First-principles data

DFT (PBEsol) predicts that Na2CO3 (space group #12) (uniaxial strain ∥ [001]: +3%) (remark: without LO-TO splitting) has a top optical phonon of 1435 cm⁻¹. In the lab, Na2CO3 (C2/m) shows a highest zone-centre phonon of 1425 cm⁻¹ (film, 80 K, infrared absorption). DFT (PBEsol) gives HfWN2 (space group P-6m2) (remark: without LO-TO splitting) a top optical phonon of 586 cm⁻¹. DFT (PBEsol) predicts that InAlSb2 (space group #156) (remark: without LO-TO splitting) has a top optical phonon of 305 cm⁻¹. DFT-LDA predicts that SnS2 (space group #122) (remark: without LO-TO splitting) has a top optical phonon of 346 cm⁻¹. In the lab, SnS2 (P-3m1) shows a highest zone-centre phonon of 339 cm⁻¹ (single crystal, room-temperature far-infrared reflectivity). DFT (PBEsol) gives B11 TiAg (uniaxial strain ∥ [100]: +0.75%) (remark: without LO-TO splitting) a top optical phonon of 301 cm⁻¹. MACE-MPA-0 (machine-learned potential) predicts that Zr5NbN6 (space group #164) (remark: without LO-TO splitting) has a top optical phonon of 479 cm⁻¹. DFT (PBE) predicts that Ba2CaWO6 (space group I4/m) (remark: without LO-TO splitting) has a top optical phonon of 788 cm⁻¹. Experimentally, it has a highest zone-centre phonon of 834 cm⁻¹ (powder, Raman). DFT (PBE) gives Al5PAs4 (space group #82) (remark: without LO-TO splitting) a top optical phonon of 397 cm⁻¹. MACE-MPA-0 (machine-learned potential) predicts that Zr3NbO8 (space group #25) (remark: without LO-TO splitting) has a top optical phonon of 650 cm⁻¹. DFT (PBE) gives ZnGa2Se4 (space group #82) (keeping the ZnIn2Se4 lattice) (remark: without LO-TO splitting) a top optical phonon of 214 cm⁻¹. In experiments on unstrained ZnGa2Se4 (I-4), the highest zone-centre phonon is 259 cm⁻¹ (room-temperature Raman). DFT-LDA predicts that ZrTiS4 (space group P-3m1) (+2.4% biaxial strain in the (0001) plane) (remark: without LO-TO splitting) has a top optical phonon of 356 cm⁻¹. DFT (PBE) predicts that SnF2 (space group P41212) (+1.6% uniaxial strain along [100]) (remark: without LO-TO splitting) has a top optical phonon of 414 cm⁻¹. DFT (PBEsol) gives θ-TaN (space group #187) (remark: without LO-TO splitting) a top optical phonon of 558 cm⁻¹. DFT (PBE) predicts that CdZnO2 (space group #115) (remark: without LO-TO splitting) has a top optical phonon of 492 cm⁻¹. PBE+D3(BJ) predicts that HfSeS (space group P-3m1) (remark: without LO-TO splitting) has a top optical phonon of 320 cm⁻¹. PET-OMat-S (machine-learned potential) gives AgCrS2 (space group #160) (remark: without LO-TO splitting) a top optical phonon of 365 cm⁻¹. EAM (force field) gives TiAl (space group P-6m2) (remark: without LO-TO splitting) a top optical phonon of 278 cm⁻¹. DFT (PBEsol) predicts that NaNbO2S (space group #123) (remark: without LO-TO splitting) has a top optical phonon of 440 cm⁻¹. PET-OMat-S (machine-learned potential) predicts that GaAl2BN4 (space group #8) (remark: without LO-TO splitting) has a top optical phonon of 819 cm⁻¹. SevenNet-l3i5 (machine-learned potential) gives Li2NbVO6 (space group #146) (remark: without LO-TO splitting) a top optical phonon of 755 cm⁻¹. PET-OMAD-S (machine-learned potential) gives HfTiVN3 (space group P3m1) (remark: without LO-TO splitting) a top optical phonon of 601 cm⁻¹. GFN1-xTB (tight binding) predicts that Ga5PAs4 (space group I-4m2) (remark: without LO-TO splitting) has a top optical phonon of 313 cm⁻¹. DFT (PBE) gives Na4NI (space group #187) (remark: without LO-TO splitting) a top optical phonon of 285 cm⁻¹. DFT (PBE) predicts that FeCoPdNi (space group #47) (remark: without LO-TO splitting) has a top optical phonon of 250 cm⁻¹.